First-principles data

compound  symmetry  system  theory  cell volume per atom [A^3/atom]  experiment
TiVSi4  P2/c  -2% uniaxial strain along [100]  CHGNet 0.3.0 (machine-learned potential)  13  -
B1-molybdenum mononitride  -  -  PET-MAD-S 1.6 (machine-learned potential)  10  MoN (P63mc): volume 10.01 Å³/atom (diffraction)
Li3LaBi2  P-3m1  -2% biaxial strain in the (0001) plane  r2SCAN+D3(BJ)-ATM  23  unstrained Li3LaBi2 (P-3m1): volume 24.06 Å³/atom (200 K, diffraction)
AlGa₂AsSb₂  P3m1, no. 156  -  GGA-PBE  28  -
HgBa₂CuO₄ (mercury barium copper oxide)  P4/mmm, no. 123  +0.5% uniaxial strain along [100]  GGA-PBEsol  18  -
ordered MoS₁.₅Te₀.₅  Pmn2₁, no. 31  -  r2SCAN+D3(BJ)  20  -
In2CuO4  I4/mmm  -  GGA-PBEsol  11  volume 13.51 Å³/atom (diffraction)
Sb₂S₂Te  I4/mmm, no. 139  at 2 GPa  PBE+D3  25  -
NbTa₂CN₂  Amm2, no. 38  -  PET-MAD-S 1.6 (machine-learned potential)  12  -
rutile hafnium oxide  -  -  GGA-PBEsol  12  HfO2 (P21/c): volume 11.53 Å³/atom (diffraction)
NiPt₃GeSi₃  Pm, no. 6  -  MACE-MPA-0 (machine-learned potential)  15  -
NiCuAl₆ intermetallic  P6̄m2, no. 187  -  PET-OMat-S (machine-learned potential)  15  -
rock-salt SnSe  Fm-3m  -  WC  27  volume 27.27 Å³/atom (diffraction)
Si₃C₅  P4̄3m, no. 215  -  GGA-PBE  9  -
ordered Si₀.₅Ge₀.₅  Pmma, no. 51  -1.2% biaxial strain in the (100) plane  GGA-PBE  22  -
Cd₂AsCl  R3̄m, no. 166  -  LDA  22  -